Calculated properties

DFT-LDA run on Bi5SbTe6 in #156 (remark: doubtful: it includes the strain energy of another functional's geometry) finished: enthalpy of formation = -0.15 eV atom⁻¹
B3LYP run on Ga3PSb2 in #20 (remark: doubtful: it includes the strain energy of another functional's geometry) finished: ΔE relative to the I-4m2 configuration = -21.96 meV/atom
r2SCANh run on ordered MnSe0.75Te0.25 in #25, ε = -3.6% along [100], all other strain components zero finished: maximum local spin moment = 4.355 μB
PET-OMat-S (machine-learned potential) run on ordered Sc0.4In0.2Al0.4N in #15 finished: volume = 10.7 Å^3/atom
GGA-PBEsol run on Pb2AsTaO6 in #38 finished: effective mass of electrons = 0.42 m_0
DFT-LDA run on CuNiCo10 in #156 finished: average DOS within approximately ±0.4 eV of the Fermi level = 1.035 states/eV per atom, spin polarisation in the vicinity of the Fermi level = -49.48 %, maximum local spin moment = 1.649 μB
PET-OMat-S (machine-learned potential) run on ordered AlP0.5As0.5 in #156, under 1.5 GPa finished: volume = 21.7 Å^3/atom
DFT-LDA run on TiSiC2 in #115 finished: effective mass of electrons = 0.49 m_0
HSE run on Pb2HfTiO6 in I4/m, -2.25% biaxial strain in the (001) plane (remark: doubtful: the step to a band edge, which was taken from another method's bands, may not hold here) finished: computed lowest direct band-gap energy E_dir = 3.487 eV
GGA-PBE run on ordered Hf0.25Zr0.75O2 in #71 finished: calculated density = 6.183 g cm⁻³, mean NN distance = 2.104 Å, a = 6.512 Å, b = 6.914 Å, c-axis length = 6.922 Å, mean distance between the zirconium site and the 6 closest atoms = 2.117 Å
rev-vdW-DF2 run on CdPSe3 in #148, (0001) in-plane biaxial strain of -2% finished: ΔE vs. the undeformed cell = 6.546 meV/atom, average in-plane normal stress (+ tensile, − compressive) = -2.140 GPa
PBE+U run on Mn2Na4O5 in #70 finished: maximum local spin moment = 3.760 μB
HSE06@PBE run on cadmium sulfide in #194, uniaxial strain ε = +1% along [11-20] finished: computed energy band gap = 1.62 eV [observed: unstrained CdS (hexagonal, P63mc): band gap 2.42 eV]
PET-MAD-S 1.6 (machine-learned potential) run on WZrK2Se6 in #123 (remark: without LO-TO splitting) finished: highest optical phonon frequency at Γ = 244 cm-1
GGA-PBEsol run on CuInO in #13, uniaxial strain ε = +4.5% along [100] finished: maximum distance from Cu to its first-shell neighbors = 1.812 Å
GGA-PBEsol run on bismuth niobate in #65 finished: harmonic average of the effective mass of holes over crystal directions = 0.356 m_0
LDA (VWN) run on ordered Ga0.5Al0.5N in #156 finished: computed lowest direct band-gap energy E_dir = 2.690 eV
GGA-PBEsol run on Pd3Co3Mg2C2 in #115, in the unit cell of Mg2Co3Ni3C2 finished: mean NN distance = 2.003 Å, mean distance between the palladium site and the 2 closest atoms = 1.903 Å
GGA-PBEsol run on ordered Ta0.75Nb0.25C in #47 finished: volume = 11.0 Å^3/atom
HSE06@PBE run on KO3Cl in #160 finished: computed lowest direct band-gap energy E_dir = 6.869 eV [observed: KO3Cl (P21/m): band gap 8.0 eV (reflection and photoemission yield spectra)]
r²SCAN run on CrB-type ZrCu, (100) in-plane biaxial strain of -3% finished: maximum distance from Cu to its first-shell neighbors = 3.382 Å, out-of-plane strain ε_⊥ for the (100) orientation = 4.494 %
r²SCAN run on Zr2LuCsO6 in #38, under 1.5 GPa finished: a = 8.264 Å, b = 5.829 Å, c-axis length = 6.013 Å, calculated density = 6.723 g cm⁻³, mean NN distance = 2.147 Å, mean distance between the zirconium site and the 4 closest atoms = 2.059 Å
DFT-LDA run on Hf2SSe2Te in P3m1, -1.2% biaxial strain in the (0001) plane finished: computed energy band gap = 0.00 eV
r²SCAN run on AgNdO2 in I41/amd finished: volume = 15.7 Å^3/atom